- VReB (space group Ima2): r²SCAN atomic volume 11 Å^3/atom
- CaFe4B4 (space group P42/n): r²SCAN atomic volume 11 Å^3/atom
- scheelite-type strontium molybdate: r²SCAN atomic volume 15 Å^3/atom [experiment: volume 14.59 Å³/atom (diffraction)]
- LiBPO4F (space group Cc): r²SCAN atomic volume 11 Å^3/atom
- N2S3Cl (space group P-1): r2SCAN+D4 atomic volume 19 Å^3/atom [experiment: N2S3Cl (Pbca): volume 19.44 Å³/atom (diffraction)]
- Au2CdAl2 (space group P-4m2): r²SCAN atomic volume 23 Å^3/atom
- SmHg2Ga2 (space group I4/mmm): r²SCAN atomic volume 22 Å^3/atom
- Sc3Cu2Hg4 (space group P-6): r²SCAN atomic volume 19 Å^3/atom